DFT results

- SrZnO₂ (No. 129): r²SCAN volume 15.7 Å³/atom [observed: SrZnO2 (Pnma): volume 13.90 Å³/atom (diffraction)]
- MnCo₄Be (No. 129): r²SCAN density 7.85 g/cm³, cohesive energy 4.39 eV/atom, states at Fermi level 0.42 per eV per atom
- Mo₃Mn₄P₄ (No. 38): r²SCAN largest atomic moment 4.08 μB, magnetisation 0.00 T, size of the spin polarisation at Fermi level 0.0 %, lead of parallel spins over the best other order -54 meV per magnetic atom
- SrZn(CO₃)₂ (No. 118): LDA density 3.58 g/cm³
- BeAl₂O₄ (No. 227), species: O2: r²SCAN energy to give off O2 11.11 eV per molecule, mass that the first step gives off as O2 37.8 %
- Ba₈Sb₄H₂O (No. 139): HSE calculated band gap 1.14 eV
- HfOsP (No. 189): r²SCAN volume 15.0 Å³/atom
- RaFe₂As₂ (No. 139): r²SCAN volume 22.5 Å³/atom
- Heusler Co₂MnGe: r²SCAN strain at the best simple match to MgAl2O4(001) that keeps its symmetry 0.5 %
- Th₂CBr (No. 194): r²SCAN volume 23.4 Å³/atom
- delafossite CuCrO₂: GGA-PBEsol width W of the frontier d bands 1.18 eV, strongest hopping in the frontier d bands 0.138 eV, spread of the frontier d orbitals' levels 0.03 eV
- Fe₅Co₄Rh (No. 123): r²SCAN largest atomic moment 3.24 μB, magnetisation 2.33 T, size of the spin polarisation at Fermi level 42 %, lead of parallel spins over the best other order 23 meV per magnetic atom
- CrVO3 (R-3): r²SCAN+U strain at the best match to SrTiO3(111) that keeps its symmetry 4 %
- CaMgFeAs₂ (No. 156): r²SCAN formation energy -0.77 eV/atom
- spinel AlV₂O₄ (No. 227): r²SCAN volume 10.0 Å³/atom [observed: volume 9.82 Å³/atom (diffraction)]
- CoFeO₃ (No. 161): r²SCAN+U density 5.78 g/cm³, energy above competing phases 62 meV/atom